Computed values

Calculations on a (11-20)-oriented film of C1 Y2 (about 7 Å thick) with HSE06 (remark: doubtful: this k-mesh is coarse for a metal) yield a work function φ of 2.74 eV.

With PBEsol, we obtain for Ge1 Pb2 Si1 Sn2 (space group #156) a crystallographic density D_x of 6.517 g/cm^3, a nearest-neighbor distance averaged over all atoms of 2.695 angstrom, a lattice parameter a of 4.456 angstrom, a cell length c of 11.15 angstrom, an average distance from Si to its 4 nearest neighbors of 2.689 angstrom and an average distance from Pb to its 4 nearest neighbors of 2.793 angstrom.

With PET-MAD-S 1.6 (machine-learned potential), we obtain for N6 Nb1 Ta5 (space group #189) (remark: without LO-TO splitting) a maximum zone-center phonon frequency (no LO-TO splitting) of 737 cm^-1.

With PBE+D3(BJ), we obtain for S4 Sn1 Zr1 (space group #10) an E_f of -1.03 eV/atom.

With PBE, we obtain for a nanosheet of S3 Se1 W2 (space group #8) (1 layer) (remark: doubtful) an electron affinity χ of 3.89 eV.

Calculations on Ga1 In1 O3(0001) surface (space group #148) (18.8 Å film) with PBE0@PBE yield a theoretical band gap E_g of 4.03 eV. When bulk Ga1 In1 O3 (β-Ga2O3 type, C2/m) is measured, the band gap is 3.3 eV (approximate).

Calculations on Cs1 I3 (space group #62) with r2SCAN yield an E_f of -1.14 eV/atom. When it is measured, the formation enthalpy is -361.9 kJ/mol, or -0.9377 eV/atom (298.15 K, National Bureau of Standards evaluation of measurements).

With r2SCAN, we obtain for the neutral point defect V_N (next to 6 Mo) in Mo3 N4 W1 (space group #164) (32-atom cell) an average outward breathing displacement of the defect's nearest neighbours of -0.017 angstrom and a maximum atomic displacement in the host lattice of 0.073 angstrom.

With LDA, we obtain for BaSrZr2O6 (space group P4/mmm) a volume per atom of 14.1 Å³/atom.

With PBE0@PBE, we obtain for Ge1 In2 O6 Zn1 (space group #148) a theoretical largest energy gap near the Fermi level of 3.497 eV and a theoretical HOMO-LUMO gap of 3.497 eV.

With WC, we obtain for the point defect As_Ge (next to 2 Ni, 3 Pd and 1 Pt) in Ge4 Ni1 Pd2 Pt1 (space group #6) (25% As) an electronic DOS in a window of about ±0.4 eV centered on the Fermi energy of 0.389 states/eV per atom.

With PET-MAD-S 1.6 (machine-learned potential), we obtain for Ga1 P1 Ru2(100) surface (space group #4) (14.3 Å film) a γ_surf of 2.23 J/m^2.

With PBEsol, we obtain for Mo1 Ni1(001) surface (space group #129) (10.9 Å film) an electronic DOS in a window of about ±0.2 eV centered on the Fermi energy of 1.591 states/eV per atom.

Calculations on Si4 Ta1 Ti1(110) surface (space group #22) (4.2 Å film) with PBE yield an electronic DOS in a window of about ±0.2 eV centered on the Fermi energy of 0.699 states/eV per atom.

Calculations on a nanosheet of Ge1 Se1 Sn1 Te3 with PBEsol (remark: doubtful: the cell and its end members may not have kept one structure) yield a mixing energy relative to isostructural SnGeSe4 and SnGeTe4 sheets of 20.27 meV/atom.

With HSE06@PBE, we obtain for the (10-10) surface of wurtzite AlN (space group P63mc) (16.2 Å film) an electron affinity χ of 2.54 eV. Experiment gives AlN (P63mc) an electron affinity of 1.9 eV.

Calculations on L1₁-ordered PtCu(10-10) surface (5.5 Å film) with LDA yield a work function φ of 5.28 eV.

Calculations on Al2 As2 Ga1 In1 Sb2 (space group #42) with PBE yield a formation energy referenced to the Pmm2 phases of GaAlAsSb and InAlAsSb of -0.431 meV/atom.

Calculations on the neutral point defect Se_Te in Hf2 S1 Se2 Te1 (space group #156) (24-atom cell) with RPBE (remark: doubtful) yield an electronic DOS in a window of about ±0.4 eV centered on the Fermi energy of 0.112 states/eV per atom.

With HSE06@PBE, we obtain for a sheet of Al2SeS (space group R3m) (1 layer) (remark: doubtful) a VBM depth below vacuum of 6.53 eV.

With MACE-MPA-0+D3(BJ) (machine-learned potential), we obtain for Ge1 Mg2 O6 Si1 (space group #8) a polycrystalline shear wave velocity of 3.705 km s⁻¹ and an elastic-constant Debye temperature T_D of 580.6 K.

With PET-MAD-S 1.6+D3(BJ) (machine-learned potential), we obtain for As2 Ga5 P2 Sb1(11-20) surface (space group #160) (6.1 Å film) a γ_surf of 0.84 J/m^2.

Calculations on a nanosheet of Mo1 S4 W1 (space group #6) (1 layer) with PBE+D3(BJ) yield an electron affinity χ of 4.03 eV.

With rev-vdW-DF2, we obtain for a nanosheet of Cl2 Nb1 S2 (space group #12) (1 layer) an electron affinity χ of 4.24 eV.